DFT results

We ran PET-OMat-S (machine-learned potential) on Au8Ag (I4/mmm) and found that its volume is 18 Å³ per atom.
When Co substituting for Ni (next to 3 Cu and 9 Ni) in NiCu (R-3m) (25% Co) is calculated with DFT (PBEsol), the density of states within about 0.4 eV of the Fermi level is 0.898 states/eV per atom, the spin polarisation near the Fermi level is -29.45 %, the net spin moment of the cell is 2.211 μB and the largest spin moment on one atom is 1.657 μB.
We ran r2SCAN meta-GGA on the point defect Lu(Nb) (6-fold site) in Nb3B2 (P4/mbm) (16.7% Lu substitution) and found that its density of states within about 0.4 eV of the Fermi level is 0.469 states/eV per atom.
We ran r2SCAN+D3(BJ) on the (100) surface of Sn3Ge2Si (I-4m2) (8.6 Å film, hydrogen-capped) and found that its electron affinity is 3.5 eV.
We ran r2SCAN+D3(BJ)-ATM on the point defect Ga(Zr) in Ruddlesden-Popper Ba2ZrO4 (1 out of 5) and found that its substitution energy is 7.2 eV.
When TiSiGe (Pm) is calculated with PET-OMat-S (machine-learned potential), the volume is 15 Å³ per atom.
We ran GAM on Ni3AgSn2Sb (Cm) (remark: doubtful: it includes the strain energy of another functional's geometry) and found that its formation energy is 0.0 eV per atom.
When FrMnBr3 (P63/mmc) is calculated with DFT (PBEsol) (remark: not the ground state), the computed band gap is 0.9 eV.
We ran PBEsol+DMFT on Cr3GaC2 (P63/mmc) and found that its largest lasting moment of a d shell in the paramagnet is 0.531 μB and its largest instantaneous moment of a d shell is 1.979 μB.
When the neutral point defect V(Zn) in MgCdZnO3 (P-4m2) (48-atom host supercell) is calculated with DFT (PBEsol), the computed widest gap near the Fermi level is 0.623 eV and the computed gap between filled and empty levels is 0.000 eV.
When a (100)-oriented surface of V4Al3 (I4/mmm) (7.8 Å thick) is calculated with HSE06 hybrid DFT (remark: doubtful: it includes the strain energy of another functional's geometry), the surface energy is 2.5 J/m².
We ran r2SCAN meta-GGA on CaMg3B16 (Pm) and found that its formation energy is -0.2 eV per atom.
We ran revTPSS on Sc2Ga3AlN6 (P2/m) and found that its computed widest gap near the Fermi level is 0.563 eV and its computed gap between filled and empty levels is 0.563 eV.
When Mg substituting for Li in LiMnO2 (Fddd) (1 in 8) is calculated with HSEsol, the computed widest gap near the Fermi level is 1.978 eV, the computed gap between filled and empty levels is 1.978 eV, the net spin moment of the cell is 1 μB and the largest spin moment on one atom is 4.304 μB.
When N substituting for O (site 5 of 7) in LaTi3O7 (P21/m) (1 in 28) is calculated with MACE-MPA-0 (machine-learned potential), the substitution energy is 2.7 eV.
We ran PET-OMAD-S (machine-learned potential) on LiSn3BiTe5 (R3m) and found that its lowest optical phonon at the zone centre (negative if imaginary) is 30.98 cm⁻¹.
We ran r2SCAN meta-GGA on Mo substituting for W (site 1 of 2) in Mg3WO6 (R-3) (1 in 4) (remark: doubtful) and found that its substitution energy is 1.2 eV.
When a neutral Co vacancy (next to 11 Co and 1 Ni) in Co8Ni (I4/mmm) (27-atom cell) is calculated with DFT (PBEsol), the mean outward shift of the defect site's first shell of neighbours is -0.005 Å and the largest shift of a host atom is 0.008 Å.
We ran r2SCAN meta-GGA on a (100)-oriented surface of InGa5N6 (C2) (4.9 Å thick) and found that its electron affinity is 4.4 eV.
We ran r2SCAN meta-GGA on Pb4ZnSn3Se4Te4 (C2/m) (remark: doubtful: the cell and its end members may not have kept one structure) and found that its energy of mixing from PbSnSeTe and PbZnSeTe in the P2/m structure is 20.99 meV/atom.
We ran r2SCAN meta-GGA on a (100) thin film of V3Rh7 (approx. thickness: 13 Å, orientation: {110} (parent cubic basis), substitution: Co for outermost Rh) (remark: doubtful) and found that its work function is 4.0 eV.
We ran HISS+SOC on CdI2 (P-3m1) and found that its computed smallest direct gap is 3.484 eV. Experimentally, CdI2 (P63mc) has a smallest direct gap of 3.8 eV (at an unstated temperature, by optical reflectivity, on a single crystal).
We ran r2SCAN meta-GGA on Ti3Te (Pm-3m) (remark: doubtful) and found that its mean Fermi velocity is 2.518 10⁵ m/s.
When Ta5VFeIr (Pmm2) is calculated with r2SCAN+rVV10, the density of states within about 0.4 eV of the Fermi level is 0.611 states/eV per atom and the energy of mixing from V6FeIr and Ta6FeIr in the Pm-3 structure is 29.59 meV/atom.
When the neutral point defect V(Cu) (site 1 of 2) in NiCu2Al (I-4m2) (32-atom simulation cell, with respect to the elemental phases) is calculated with HSE06 hybrid DFT (remark: doubtful: it includes the strain energy of another functional's geometry), the formation energy is 1.0 eV.
We ran optB88-vdW on Ca2RhN2 (I4/mmm) and found that its elastic constant C33 is 235.7 GPa, its elastic constant C44 is 44.72 GPa, its Poisson's ratio (Hill average) is 0.275, its longitudinal speed of sound in a polycrystal is 5.919 km/s, its transverse speed of sound in a polycrystal is 3.300 km/s and its elastic Debye temperature is 434.5 K.
We ran HSE06 hybrid DFT on ScAgSe2 (P-3m1) and found that its computed widest gap near the Fermi level is 1.539 eV and its computed gap between filled and empty levels is 1.539 eV.
We ran r2SCAN+D3(BJ) on Y4Pd3Cu (Pmm2) and found that its density of states within about 0.4 eV of the Fermi level is 0.636 states/eV per atom.
When Sc2In2S (R-3m) is calculated with DFT (PBEsol), the density of states within about 0.4 eV of the Fermi level is 0.611 states/eV per atom.
We ran DFT (PBEsol) on the neutral point defect V(N) (site 1 of 3) in TaMo3CN3 (P3m1) (32-atom simulation cell, with respect to the elemental phases) and found that its formation energy is 1.9 eV.
We ran r2SCAN+D3(BJ) on a sheet of Nb2Te (P4/nmm) (1 layer) and found that its computed band gap is 0.0 eV.
When Co2Ni3 (I4/mmm) is calculated with DFT (PBEsol), the lattice constant a is 2.436 Å, the lattice constant c is 17.52 Å, the density is 9.389 g/cm³, the mean distance to the nearest neighbour is 2.436 Å and the shortest distance between two atoms is 2.435 Å. Measurements on Co0.4Ni0.6 (alloy, Fm-3m) find a density of 9 g/cm³ (film, electrodeposited).